When defect chalcopyrite CdIn$_{2}$Te$_{4}$ is calculated with HSE06 hybrid DFT, the calculated least direct gap is 1.67 eV. Experiment gives it a smallest direct gap of 1.25 eV.

When LiGaTeS (I212121) is calculated with HSE06 hybrid DFT, the calculated least direct gap is 3.04 eV.

When LiCdBO$_{3}$ (No. 2) is calculated with r2SCANh, the calculated least direct gap is 4.03 eV, the density is 4.53 g/cm³ and the energy above competing phases is -19 meV/atom. As measured, it has a density of 4.5 g/cm³ (α, triclinic).

When double perovskite Ca$_{2}$InTaO$_{6}$ is calculated with HSE06 hybrid DFT, the calculated least direct gap is 5.85 eV.

When BaMgO$_{2}$ (No. 152) is calculated with HSE06 hybrid DFT, the calculated least direct gap is 4.82 eV and the calculated band gap with spin-orbit coupling is 4.70 eV.

When Y$_{2}$Pt$_{2}$O$_{7}$ (No. 227) is calculated with HSE06 hybrid DFT, the calculated least direct gap is 3.61 eV and the calculated band gap with spin-orbit coupling is 3.08 eV.

When GaP is calculated with HSE06 hybrid DFT, the calculated least direct gap is 2.72 eV, the calculated band gap with spin-orbit coupling is 2.24 eV, the density is 4.09 g/cm³ and the energy above competing phases is -453 meV/atom. Experimentally, it has a smallest direct gap of 2.78 eV (E0 end point of the alloy series), a band gap of 2.24 eV (300 K) and a density of 4.13 g/cm³ (theoretical density).

We ran HSE06 hybrid DFT on Hg1 K2 Sn1 Te4 (I4̄2m) and found that its calculated least direct gap is 1.46 eV.

When LiLaTe$_{2}$ (No. 166) is calculated with HSE06 hybrid DFT, the calculated least direct gap is 2.68 eV.

When brownmillerite Sr$_{2}$Fe$_{2}$O$_{5}$ (No. 46) is calculated with r2SCAN+U+rVV10, the calculated least direct gap is 2.26 eV and the calculated band gap with spin-orbit coupling is 2.24 eV. In the lab, Sr2Fe2O5 (Ima2) shows a band gap of 2.0 eV (film, optical transmission edge).

We ran HSE06 hybrid DFT on tetragonal SrHfO$_{3}$ (No. 140) and found that its calculated least direct gap is 5.78 eV. Measurements on SrHfO3 (Pnma) find a band gap of 6.1 eV (film, spectroscopic ellipsometry).

We ran HSE06 hybrid DFT on olivine-type Mg$_{2}$SiS$_{4}$ (No. 62) and found that its calculated least direct gap is 4.02 eV.

When CsZnTiOF5 (Imma) is calculated with HSE06 hybrid DFT, the calculated least direct gap is 4.96 eV.

We ran HSE06 hybrid DFT on SiSeS (P21/c) and found that its calculated least direct gap is 3.59 eV.

We ran HSE06 hybrid DFT on CdPo (No. 216) and found that its calculated least direct gap is 0.14 eV, its density is 6.92 g/cm³ and its energy above competing phases is -224 meV/atom. When it is measured, the density is 7.2 g/cm³ (sphalerite).

When Ag2BeGeO4 (I-4) is calculated with HSE06 hybrid DFT, the calculated least direct gap is 2.52 eV, the calculated band gap with spin-orbit coupling is 2.17 eV, the density is 6.32 g/cm³ and the energy above competing phases is 24 meV/atom.